## niobium iron antimonide in #216
r²SCANh results
formation energy: -0.14 eV per atom

## intermetallic HfAl in #62
r2SCAN results
formation energy: -0.39 eV per atom
experiment: HfAl (Cmcm): formation enthalpy -79.79 kJ/mol (direct synthesis calorimetry)

## B2AsP in I-42d
r2SCAN results
formation energy: -0.29 eV per atom

## Si23CSe48 in C2
rev-vdW-DF2 results
formation energy: -0.32 eV per atom

## Pd$_8$As$_2$P in #12
r2SCAN results
formation energy: -0.40 eV per atom

## Co3Al2B2 in Cmmm
r2SCAN results
formation energy: -0.35 eV per atom

## GeSb$_3$S$_6$ in #36
r²SCAN+rVV10 results
formation energy: -0.26 eV per atom

## aurous sulfide in #224
r2SCAN results
formation energy: -0.11 eV per atom

## BiSc15Mo8O48 in Fmm2
r²SCANh results
formation energy: -2.96 eV per atom

## BaGeO3 in P212121
r²SCAN+rVV10 results
formation energy: -2.54 eV per atom

## ZrGeTe$_4$ in #36
vdW-DF3-opt2 results
formation energy: -0.52 eV per atom

## sodium silver antimonide (Na$_2$AgSb) in #63
r²SCAN+rVV10 results
formation energy: -0.42 eV per atom

## Ag2InGaS4 in I-4
r2SCAN results
formation energy: -0.60 eV per atom

## niobium gallium antimonide (Nb$_5$GaSb$_2$) in #140
r2SCAN results
formation energy: -0.39 eV per atom

## Sr2InN in Cmcm
r2SCAN results
formation energy: -0.65 eV per atom

## calcium palladium germanide (Ca$_3$Pd$_4$Ge$_4$) in #71
PBEsol results
formation energy: -0.76 eV per atom

## CuMn2O6 in P-31m
r²SCAN+U+rVV10 results
formation energy: -1.26 eV per atom

## hcp gadolinium metal in #194
r²SCAN+rVV10 results
formation energy: 0.00 eV per atom

## TeSe$_6$Cl$_2$ in #15
r²SCAN+rVV10 results
formation energy: -0.17 eV per atom

## Sm3Bi5O12 in P1
HSE06 results
formation energy: -1.98 eV per atom

## copper indium tin sulfide (Cu$_7$In$_8$SnS$_{16}$) in #82
r²SCANh results
formation energy: -0.59 eV per atom

## Sc$_7$GeS$_5$ in #63
r2SCAN results
formation energy: -1.81 eV per atom

## trilithium tantalate in #13
r2SCAN results
formation energy: -2.71 eV per atom

## fcc iridium in #225, without spin polarization
r²SCAN+rVV10 results
formation energy: 0.00 eV per atom